Calculated properties

According to TASK, PbCdSe2 in P4/mmm has a DOS near E_F (about ±0.2 eV) of 0.308 states/eV per atom.

According to AM05, trigonal BaSi2 in P-3m1 has a DOS near E_F (about ±0.2 eV) of 0.336 states/eV per atom and a ⟨v_F⟩ of 5.720 10⁵ m/s.

At the LDA level, SrPd3B in Imma (on the lattice of SrNi3B) shows a DOS near E_F (about ±0.2 eV) of 0.277 states/eV per atom.

According to r²SCAN, IrTiZr in Imma has a DOS near E_F (about ±0.2 eV) of 0.710 states/eV per atom.

At the r²SCAN level, V3Cr3Ge2 in R32 shows a DOS near E_F (about ±0.2 eV) of 0.454 states/eV per atom.

According to AM05, Ta3Ti in Fm-3m has a DOS near E_F (about ±0.2 eV) of 1.694 states/eV per atom and a ⟨v_F⟩ of 4.291 10⁵ m/s.

According to PBEsol, FeIn2S4 in I-4 (-1.5% biaxial strain in the (110) plane) has a DOS near E_F (about ±0.2 eV) of 0.519 states/eV per atom, a spin polarization around the Fermi energy of -99.98 %, a largest local magnetic moment (spin contribution) of 3.161 μB, an E_strain of 2.522 meV atom⁻¹ and an average in-plane stress (tensile positive) of -1.108 GPa.

According to TM, BiTi2 in I4/mmm (at 8 gigapascals) has a DOS near E_F (about ±0.2 eV) of 1.148 states/eV per atom.

At the GAM level, GeTaY in P4/nmm (remark: doubtful: the average over energy may be far from the value at the Fermi level itself, and can even change the other way) shows a DOS near E_F (about ±0.2 eV) of 0.961 states/eV per atom.

At the rev-vdW-DF2 level, MnNiSSe in Pmm2 (uniaxially strained by +2% along [010]) shows a DOS near E_F (about ±0.2 eV) of 0.602 states/eV per atom, a ⟨v_F⟩ of 2.835 10⁵ m/s, an E_strain of 2.628 meV atom⁻¹ and a uniaxial stress σ (positive in tension) of 2.497 GPa.

According to r²SCAN, Co2Np in Fd-3m ((001)-plane biaxial strain: +1.5%) has a DOS near E_F (about ±0.2 eV) of 1.634 states/eV per atom, a spin polarization around the Fermi energy of 58.54 % and a largest local magnetic moment (spin contribution) of 3.436 μB. Experiment gives unstrained Co2Np (Fd-3m) an ordered moment of 0.5 μB (powder, for Np, 5 K, polarized neutron diffraction at 60 kOe).

At the rMS-RPBEl level, CaIr2In2 in P21/m shows a DOS near E_F (about ±0.2 eV) of 0.517 states/eV per atom and a structural energy difference relative to the Fmmm form of 55.90 meV atom⁻¹.

At the LDA level, AlTi5W4 in P4/mmm shows a DOS near E_F (about ±0.2 eV) of 1.252 states/eV per atom.

At the r²SCAN level, MoNbS4 in R3m (remark: doubtful: the average over energy may be far from the value at the Fermi level itself, and can even change the other way) shows a DOS near E_F (about ±0.2 eV) of 0.439 states/eV per atom.

At the PBEsol level, AsPSb2Ta4 in P-3m1 shows a DOS near E_F (about ±0.2 eV) of 0.544 states/eV per atom, a Voigt–Reuss–Hill shear modulus of 42.47 GPa, an aggregate Young's modulus Y (VRH) of 116.7 GPa, a second-order elastic constant C11 of 175.9 GPa, a second-order elastic constant C12 of 142.7 GPa and a second-order elastic constant C13 of 141.9 GPa.

At the r²SCAN level, Mn2Rh3Sb in P-3m1 shows a DOS near E_F (about ±0.2 eV) of 0.275 states/eV per atom, a spin polarization around the Fermi energy of 74.94 % and a largest local magnetic moment (spin contribution) of 3.936 μB.

According to HSE06+D3(BJ), Pt3S3Se2Te in P3m1 has a DOS near E_F (about ±0.2 eV) of 0.049 states/eV per atom.

At the optB88-vdW level, Al3Ti2W in Cmmm shows a DOS near E_F (about ±0.2 eV) of 0.680 states/eV per atom.

At the HSE06 level, Co3CuTaW in R3m shows a DOS near E_F (about ±0.2 eV) of 0.544 states/eV per atom, a spin polarization around the Fermi energy of -20.08 % and a largest local magnetic moment (spin contribution) of 2.179 μB.

According to r²SCAN+rVV10, HfVS3Te in P3m1 (+3% biaxial strain in the (0001) plane) has a DOS near E_F (about ±0.2 eV) of 0.375 states/eV per atom, a spin polarization around the Fermi energy of 80.99 %, a largest local magnetic moment (spin contribution) of 1.557 μB, an E_strain of 16.05 meV atom⁻¹ and an average in-plane stress (tensile positive) of 3.794 GPa.

According to rSCAN, FeSi-type CrGe ((001)-plane biaxial strain: -3%) has a DOS near E_F (about ±0.2 eV) of 0.655 states/eV per atom, a spin polarization around the Fermi energy of 0.61 % and a largest local magnetic moment (spin contribution) of 1.910 μB.

At the r²SCAN level, Cr3V2 in I4/mmm ((001)-plane biaxial strain: -2%) shows a DOS near E_F (about ±0.2 eV) of 0.627 states/eV per atom, an E_strain of 15.90 meV atom⁻¹ and an average in-plane stress (tensile positive) of -10.70 GPa.

At the LDA level, FeLa2MnO6 in R-3 shows a DOS near E_F (about ±0.2 eV) of 1.147 states/eV per atom, a spin polarization around the Fermi energy of 11.37 % and a largest local magnetic moment (spin contribution) of 0.075 μB.

According to optB88-vdW, LaRhZn in P-62m has a DOS near E_F (about ±0.2 eV) of 0.501 states/eV per atom.

At the r²SCAN+rVV10 level, CoIrRhV in Pmmm (at 2 gigapascals) shows a DOS near E_F (about ±0.2 eV) of 0.518 states/eV per atom and a ⟨v_F⟩ of 4.527 10⁵ m/s.

According to HSE06, NpOs2Si2 in I4/mmm has a DOS near E_F (about ±0.2 eV) of 0.351 states/eV per atom, a spin polarization around the Fermi energy of 3.62 % and a largest local magnetic moment (spin contribution) of 3.678 μB.

According to HSE06, AlCo2Cu2Ni in Imm2 (in the unit cell of IrCo2Cu2Al) has a DOS near E_F (about ±0.2 eV) of 0.335 states/eV per atom, a spin polarization around the Fermi energy of -14.87 % and a largest local magnetic moment (spin contribution) of 2.246 μB.

According to GFN1-xTB (tight binding), ordered Ge0.125Si0.875 in R-3m ((0001)-plane biaxial strain: +2.4%) has a DOS near E_F (about ±0.2 eV) of 0.717 states/eV per atom, an E_strain of 15.16 meV atom⁻¹ and an average in-plane stress (tensile positive) of 4.131 GPa.

At the SG4 level, LaSi2SrZn2 in P-3m1 ((0001)-plane biaxial strain: +0.75%) shows a DOS near E_F (about ±0.2 eV) of 0.431 states/eV per atom, an E_strain of 1.046 meV atom⁻¹ and an average in-plane stress (tensile positive) of 1.142 GPa.

According to r²SCAN, AgIn3Zr4 in P4/mmm has a DOS near E_F (about ±0.2 eV) of 0.635 states/eV per atom, a Voigt–Reuss–Hill shear modulus of 48.52 GPa, an aggregate Young's modulus Y (VRH) of 125.8 GPa, a second-order elastic constant C11 of 153.7 GPa, a second-order elastic constant C12 of 70.06 GPa and a second-order elastic constant C13 of 83.56 GPa.

According to HSE06, θ-Al2Cu in I4/mcm (-1.5% uniaxial strain along [100]) (remark: doubtful: the k-mesh, or the interpolation on it, may be too coarse) has a DOS near E_F (about ±0.2 eV) of 0.288 states/eV per atom.

According to r²SCAN+rVV10, Ir6Pt in C2/m has a DOS near E_F (about ±0.2 eV) of 0.900 states/eV per atom.